compound & space group & system & theory & remark & result & observed \\
\hline
In$_{2}$Ga$_{2}$AlN$_{5}$ & #20 & under uniaxial strain of -0.5% in the [010] direction & DFT (PBE) & - & mean electron mass 0.10 electron masses & - \\
wurtzite CdS & - & - & DFT (PBEsol) & - & bulk modulus 62 GPa & bulk modulus 62 GPa \\
Ni2Ge & P63/mmc & at 6 GPa & DFT-LDA & - & density of states within about 0.2 eV of the Fermi level 0.574 states/eV per atom & - \\
RuRhAl2 & P4/mmm & -1% uniaxial strain along [110] & DFT (PBE) & - & lattice constant a 2.990 Å; lattice constant c 6.019 Å; density 7.961 g/cm³; mean distance to the nearest neighbour 2.574 Å; shortest distance from Rh to its first shell of neighbours 2.606 Å; longest distance from Rh to its first shell of neighbours 2.627 Å & - \\
WS$_{3}$ & #221 & - & DFT (PBE) & doubtful: it includes the strain energy of another functional's geometry & energy of formation -0.09 eV per atom & - \\
WMo$_{3}$S$_{8}$ & #187 & under biaxial strain of -2% in the (0001) plane & PET-OMat-S+D3(BJ) (machine-learned potential) & - & energy relative to the unstrained cell 12.22 meV/atom; mean in-plane stress, positive in tension -5.650 GPa & - \\
KLiNb2O6 & C2 & - & PET-MAD-S 1.6 (machine-learned potential) & - & volume 13.8 Å³ per atom & - \\
SnGeS2 & R-3m & - & MACE-MPA-0 (machine-learned potential) & - & lowest optical phonon at the zone centre (negative if imaginary) -55.73 cm⁻¹ & - \\
MgS$_{2}$ & #166 & - & PBE+D3 & - & calculated smallest direct gap 1.089 eV & - \\
TiVSi$_{4}$ & #22 & at 3 GPa & DFT (PBE) & - & volume 13.2 Å³ per atom & - \\
InAlAsN & #25 & under biaxial strain of -0.75% in the (001) plane & DFT (PBE) & - & lattice constant a 3.271 Å; lattice constant b 4.011 Å; lattice constant c 5.685 Å; density 5.136 g/cm³; mean distance to the nearest neighbour 2.140 Å; shortest distance from Al to its first shell of neighbours 1.901 Å & - \\
rhombohedral BiFeO$_{3}$ & - & - & DFT (PBE) & - & volume 12.8 Å³ per atom & volume 12.46 Å³/atom (298 K, diffraction) \\
MgCr$_{4}$O$_{8}$ & #216 & spin polarisation off & AM05 & doubtful & density of states within about 0.4 eV of the Fermi level 0.559 states/eV per atom & - \\
In$_{6}$AlGaS$_{8}$ & #38 & under biaxial strain of +1.2% in the (010) plane & DFT (PBE) & - & volume 27.6 Å³ per atom & - \\
In6Cr2SnO8 & Immm & - & r2SCAN meta-GGA & - & largest spin moment on one atom 3.650 μB & - \\
CSiO$_{4}$ & #216 & - & PBE0@PBE & - & calculated band gap 8.35 eV & - \\
GeSi3C4 & P3m1 & - & DFT (PBE) & - & energy of formation -0.10 eV per atom & - \\
Cs2AuTlI6 & P4/mmm & - & DFT (PBEsol) & - & density of states within about 0.2 eV of the Fermi level 0.316 states/eV per atom & - \\
GaAl$_{2}$N$_{3}$ & #8 & under biaxial strain of +1.2% in the (001) plane & r2SCAN meta-GGA & - & calculated band gap 3.58 eV & GaAl2N3 (alloy, P63mc): band gap 4.87 eV (film, optical transmittance and reflectance) \\
CoFe$_{2}$O$_{4}$ & #227 & at 5 GPa & DFT-LDA & - & density of states within about 0.4 eV of the Fermi level 0.905 states/eV per atom; spin polarisation near the Fermi level -85.67 %; largest spin moment on one atom 2.081 μB & - \\
zincblende ZnS & #216 & +2% biaxial strain parallel to (001), zero out-of-plane strain & DFT (PBEsol) & - & energy relative to the unstrained cell 7.766 meV/atom; mean in-plane stress, positive in tension 3.133 GPa & - \\
AlPO$_{4}$ & #82 & - & DFT (PBEsol) & - & static permittivity 3.8 & AlPO4 (phase not stated): static permittivity 3 (microwave dielectric ceramic) \\
In2SbAs & P-4m2 & +3% uniaxial strain along [001], other dimensions held & MACE-MPA-0 (machine-learned potential) & - & energy relative to the unstrained cell 5.225 meV/atom; uniaxial stress, positive in tension 1.680 GPa & - \\
AlBN$_{2}$ & #187 & at 1 GPa & PBEsol0 & - & calculated smallest direct gap 4.144 eV & - \\
Cu$_{2}$InScO$_{4}$ & #164 & under biaxial strain of -0.75% in the (11$\bar{2}$0) plane & DFT (PBE) & - & strain normal to the (11-20) plane 0.684 % & - \\
Hf$_{3}$S$_{4}$Se$_{2}$ & #164 & - & HSEsol & - & calculated smallest direct gap 2.100 eV & - \\
Cu2ZnHfSe4 & I-42m & - & DFT (PBE) & - & volume 23.8 Å³ per atom & - \\
PbBi$_{2}$RuO$_{6}$ & #155 & at 6 GPa & r2SCAN meta-GGA & - & hole mass (harmonic mean over directions) 1.365 m_e; largest spin moment on one atom 1.413 μB & - \\
Ti$_{2}$NbCo$_{9}$ & #65 & under uniaxial strain of +2.4% in the [100] direction & r2SCAN meta-GGA & - & lattice constant a 5.157 Å; lattice constant b 15.11 Å; lattice constant c 3.519 Å; density 8.711 g/cm³; mean distance to the nearest neighbour 2.501 Å; shortest distance from Nb to its first shell of neighbours 2.536 Å & - \\
Ti4C3 & R3m & - & DFT (PBE) & - & energy of formation -0.81 eV per atom & - \\
CdHgZn$_{2}$S$_{4}$ & #8 & under biaxial strain of -3.6% in the (010) plane & Stillinger-Weber (force field) & - & energy relative to the unstrained cell 27.11 meV/atom; mean in-plane stress, positive in tension -5.502 GPa & - \\
Cs$_{3}$FeF$_{6}$ & #225 & - & PBE+U & - & volume 22.3 Å³ per atom & - \\